First-principles data

NiRh$_{3}$Al$_{6}$ in Amm2 was studied in MACE-MPA-0 (machine-learned potential), where its highest zone-centre vibration of the computed cell equals 370.5 cm⁻¹.

BaNiBr6 in R-3m was studied in optB86b-vdW, where its volume equals 28.0 Å³/atom.

Mg$_{4}$TeSe$_{3}$ in Pm$\bar{3}$m was studied in HSE06, where its lattice constant a equals 5.597 Å, its density equals 4.372 g/cm³, its mean distance to the nearest neighbour equals 2.799 Å, its shortest distance from Mg to its first shell of neighbours equals 2.799 Å and its longest distance from Mg to its first shell of neighbours equals 2.799 Å.

Nb4Co3Ir5 in P2/m was studied in PBEsol, where its density equals 14.48 g/cm³, its mean distance to the nearest neighbour equals 2.556 Å, its lattice constant a equals 4.845 Å, its lattice constant b equals 5.129 Å, its lattice constant c equals 6.970 Å and its β of the conventional cell equals 91.65 °.

CdZrO3 in Pnma was studied in optB88-vdW (remark: doubtful: it includes the strain energy of another functional's geometry), where its energy of formation equals -2.88 eV/atom.

Within PBEsol, HgCd3Te4 in I-42m (remark: doubtful) is found to have a lattice thermal conductivity across the c axis at 300 K of 2.096 W/(m K).

Within PBEsol, Ca$_{2}$Sn$_{2}$SiP in P4mm is found to have a resistivity times mean free path, ρλ (in the basal plane) of 19.39 10⁻¹⁶ Ω m², a resistivity times mean free path, ρλ (along c) of 41.35 10⁻¹⁶ Ω m², a Poisson's ratio (Hill average) of 0.265, a longitudinal speed of sound in a polycrystal of 4.305 km/s, a transverse speed of sound in a polycrystal of 2.433 km/s and an elastic Debye temperature of 273.4 K.

Rb$_{5}$AuI$_{4}$ in I4/mmm was studied in LDA, where its calculated smallest direct gap equals 2.899 eV.

Ti$_{3}$Zn$_{2}$CuGa$_{6}$ in C2/m was studied in PBEsol, where its density of states within about 0.4 eV of the Fermi level equals 0.325 states/eV per atom, its shear modulus (Hill average) equals 79.46 GPa, its Young's modulus (Hill average) equals 196.0 GPa, its highest zone-centre vibration of the computed cell equals 294.8 cm⁻¹, its energy of mixing from TiZnGa2 and TiCuGa2 in the P4/mmm structure equals -9.288 meV/atom and its Poisson's ratio (Hill average) equals 0.234.

Within MS2, Pb$_{2}$AlTaO$_{6}$ in Fm$\bar{3}$m is found to have a mean electron mass of 0.26 m_e.

InGaAs$_{2}$O$_{8}$ in C2 was studied in PBEsol, where its mean electron mass equals 0.45 m_e.

MoGeAs in P4/nmm (with the lattice vectors of NbGeAs) was studied in rSCAN, where its calculated band gap equals 0.00 eV.

Within r2SCAN, Cd$_{6}$S$_{5}$Se in P31m is found to have a volume of 25.9 Å³/atom.

Within PET-OMAD-S (machine-learned potential), K$_{2}$Te in P4/nmm is found to have a volume of 40.6 Å³/atom. Experimentally, K2Te (Fm-3m) has a volume of 45.15 Å³/atom (diffraction).

LaPdSi in P-6m2 was studied in r2SCAN, where its energy of formation equals -0.97 eV/atom.

Within PBEsol, Zr4Ag4AlGa3 in Imm2 (remark: doubtful: it relaxed to a cell whose proportions differ from the given one's by over 8%) is found to have an energy of formation of -0.38 eV/atom.